## Ag₂PbGeS₄ (C2/m)
DFT-PBEsol results
calculated band gap: 0.00 eV
observed: Ag2PbGeS4 (Ama2): band gap = 1.82 eV (absorption onset)

## scheelite-type SrWO₄, at 7.5 GPa
rev-vdW-DF2 results
calculated band gap: 4.45 eV

## β-BiI (C2/m), +3% biaxial strain in the (001) plane
PBE+D3(BJ) results
calculated band gap: 0.40 eV
observed: BiI (C2/m): band gap = 0.14 eV (ARPES on cleaved)

## ordered Mg₀.₂Zn₀.₈S (R3m), -1.5% biaxial strain in the (0001) plane
PBE0 results
calculated band gap: 4.07 eV

## Ti₃Nb₂N₅ (R3̄m)
DFT (r2SCAN) results
calculated band gap: 0.00 eV

## NaI (Fm-3m)
HSE06@PBE results
calculated band gap: 4.58 eV
observed: band gap = 5.9 eV (300 K, Tl-activated scintillator)

## vacancy-ordered double perovskite Rb₂SnBr₆, -0.75% biaxial strain in the (001) plane
HSE06@PBE results
calculated band gap: 2.24 eV

## SiO₂ (P6₂22)
hybrid DFT (HSE06) results
calculated band gap: 7.51 eV
observed: SiO2 (amorphous, fused silica): band gap = 9.0 eV (298 K)

## AuTlCl4 (C2/m)
PBE+D3(BJ) results
calculated band gap: 0.00 eV

## MnN (I4̄m2), +1.5% biaxial strain in the (001) plane
LAK results
calculated band gap: 0.00 eV

## ordered Cs₀.₅Rb₀.₅TlCl₃ (F4̄3m)
DFT-PBEsol results
calculated band gap: 0.58 eV

## LiH (Fm-3m), +1.6% uniaxial strain along [111], other dimensions held
GW (G₀W₀@LDA) results
calculated band gap: 4.64 eV

## FeNi₂Ge (P4/mmm)
DFT-PBE results
remark: not the ground state
calculated band gap: 0.00 eV

## rock-salt AgCl, started as rocksalt
rSCAN results
calculated band gap: 1.39 eV
observed: band gap = 3.29 eV (indirect)

## ZrWTe₈ (P422)
hybrid DFT (HSE06) results
calculated band gap: 0.00 eV

## TiSSe, 2D slab, +1.5% uniaxial strain in its plane, at right angles to a shortest lattice vector
DFT-PBEsol results
calculated band gap: 0.00 eV

## CoNiTe₂ (P3̄m1), at 20 GPa
DFT (LDA) results
calculated band gap: 0.00 eV

## Pb₃ZrTi₂O₉ (Pmm2), +1% biaxial strain in the (001) plane
hybrid DFT (HSE06) results
calculated band gap: 3.37 eV

## Ga₂PBr (P6̄m2)
DFT (r2SCAN) results
calculated band gap: 1.10 eV

## ordered Cd₀.₅Zn₀.₅ClBr (Cm)
r2SCAN+D3(BJ) results
calculated band gap: 3.75 eV

## AlBiO₄ (P4̄2₁m)
hybrid DFT (HSE06) results
calculated band gap: 1.95 eV

## erniggliite (Tl₂As₂SnS₆)
GW (G₀W₀@PBE) results
calculated band gap: 1.68 eV
observed: band gap = 1.68 eV (powder, diffuse reflectance)

## CsCu₂I₃ (Cmcm)
HSE03 results
calculated band gap: 3.35 eV

## ordered Mg₀.₂₅Cd₀.₅Zn₀.₂₅S (P3m1), +2% uniaxial strain along [1-100], other dimensions held
DFT-PBEsol results
calculated band gap: 1.40 eV

## YScIn2N4 (Cm)
GW (G₀W₀@PBE) results
calculated band gap: 1.70 eV

## ordered CuIn₀.₅Ga₀.₅O₂ (P3̄m1), +1.2% uniaxial strain along [1-100]
hybrid DFT (HSE06) results
calculated band gap: 1.86 eV

## BiSbS₃, 2D slab
HSE06@PBE results
calculated band gap: 1.40 eV

## K₂AuSbCl₆ (Fm3̄m)
HSEsol results
calculated band gap: 0.85 eV

## RbLi6BiO6 (R-3m), on the lattice of KLi6BiO6
PBE0@PBE results
calculated band gap: 3.77 eV

## anti-Ruddlesden–Popper Ba₄As₂O
HSE06@PBE results
calculated band gap: 1.27 eV

## YAlO3 (I4/mcm)
TPSS results
calculated band gap: 3.69 eV

## W₂MoNbS₈ (P6̄m2)
PBE+D3(BJ) results
calculated band gap: 0.00 eV